[HSE] α-Ge3N4: theoretical minimum vertical band gap = 3.837 eV
[GGA-PBE] rock-salt CrN in Fm-3m (remark: not the ground state): volume = 8.9 Å3/atom [measured: volume 8.92 Å³/atom (diffraction)]
[GGA-PBE] rhombohedral BiFeO3 in R3c, -2.25% biaxial strain in the (0001) plane: strain component in the direction normal to (0001) = 1.837 %
[GGA-PBE] fcc Ti: volume = 17.4 Å3/atom [measured: Ti (P63/mmc): volume 17.64 Å³/atom (diffraction)]
[GGA-PBEsol] rhombohedral ScAl3O6 in R3, rhombohedral: volume = 9.2 Å3/atom
[GGA-PBE] tetragonal Ti4O5 in I4/m, tetragonal: unit-cell parameter a = 6.636 angstrom, lattice constant c = 4.173 angstrom, ρ_calc = 4.906 g/cm³, mean NN distance = 2.046 angstrom, shortest Ti–X distance (X in the first shell) = 2.014 angstrom, longest Ti bond length in the first coordination shell = 2.143 angstrom [measured: a = 6.632, c = 4.156 Å (tetragonal, phase stable below 720 C, X-ray diffraction)]
[PET-OMat-S (machine-learned potential)] Ti2MoCu3 in P3m1: lowest Γ-point phonon frequency excluding acoustic modes (imaginary reported as negative) = -64.26 cm-1
[GGA-PBE] hexagonal LuS in P6_3/mmc, hexagonal (remark: doubtful: it includes the strain energy of another functional's geometry): energy difference ΔE vs. the rock salt (B1) structure = 81.11 meV per atom